DFT results

Re3MoO12 in Im-3m / PBEsol / V/N 13.3 Å³/atom
InGaN2 in R-3m, at p = 16 GPa / r2SCAN+D3(BJ) / V/N 10.2 Å³/atom
NbReS2Se2 in P-6m2, [1-100] axis strained uniaxially by +2% / rev-vdW-DF2 / V/N 20.0 Å³/atom
InGa5N4As2 in Cm / PBEsol / V/N 15.2 Å³/atom
NaTaS3 in R3c / PBE / V/N 21.7 Å³/atom
K2O6BrCl in R3m, [1-100] axis strained uniaxially by +2.4% / PET-OMAD-S+D3(BJ) (machine-learned potential) / V/N 15.7 Å³/atom
MgZn2O3 in Cm / PET-OMat-S (machine-learned potential) / V/N 12.3 Å³/atom
CuPt-ordered Ga2PAs, (11-20) biaxial strain, ε = +1.5% / PBE / V/N 23.1 Å³/atom
orthorhombic copper germanium selenide, (001) biaxial strain, ε = -1.5% / PET-OMat-S (machine-learned potential) / V/N 22.1 Å³/atom; vs experimental value: unstrained Cu2GeSe3 (Cc): volume 21.48 Å³/atom (293 K, diffraction)
GaB2Al3Sb6 in P31m / PET-OMat-S (machine-learned potential) / V/N 26.0 Å³/atom
MgZnSn2O6 in R3, at p = 6 GPa / PBEsol / V/N 11.0 Å³/atom
GeSi2N4 in Pm / PBE / V/N 11.4 Å³/atom
AgCuAl3 in Cm, [100] axis strained uniaxially by +0.8% / EAM (force field) (remark: doubtful: it relaxed to a cell whose proportions differ from the given one's by over 8%) / V/N 15.9 Å³/atom
SnPtSe4 in P2/m, (100) biaxial strain, ε = -0.5% / r2SCAN+D3(BJ) / V/N 23.6 Å³/atom
SrFeNO2 in P4/mmm / PBE / V/N 11.5 Å³/atom
InY2AlN4 in P3m1, (0001) biaxial strain, ε = -1% / PBEsol / V/N 15.3 Å³/atom
In3NAs2 in P3m1 / SevenNet-l3i5 (machine-learned potential) / V/N 24.4 Å³/atom
TaNF in Cmmm / MACE-MPA-0 (machine-learned potential) / V/N 12.8 Å³/atom
ferroelectric orthorhombic hafnium oxide / PET-OMat-S+D3(BJ) (machine-learned potential) / V/N 11.1 Å³/atom; vs experimental value: HfO2 (P21/c): volume 11.53 Å³/atom (diffraction)
ScTlS2 in P6_3/mmc, (10-10) biaxial strain, ε = -2% / r2SCAN / V/N 22.6 Å³/atom
SnSi3C2Ge2 in Pm, at p = 10 GPa / rev-vdW-DF2 / V/N 14.8 Å³/atom
calcite-type zinc carbonate, (10-10) biaxial strain, ε = -3% / PBE / V/N 9.4 Å³/atom; vs experimental value: unstrained ZnCO3 (R-3c): volume 9.39 Å³/atom (diffraction)
In5PAs4 in I-4, [100] axis strained uniaxially by -3% / PET-MAD-S 1.6+D3(BJ) (machine-learned potential) / V/N 27.2 Å³/atom
TiTaMo4 in P2/m, (001) biaxial strain, ε = -1.5% / PBE / V/N 16.0 Å³/atom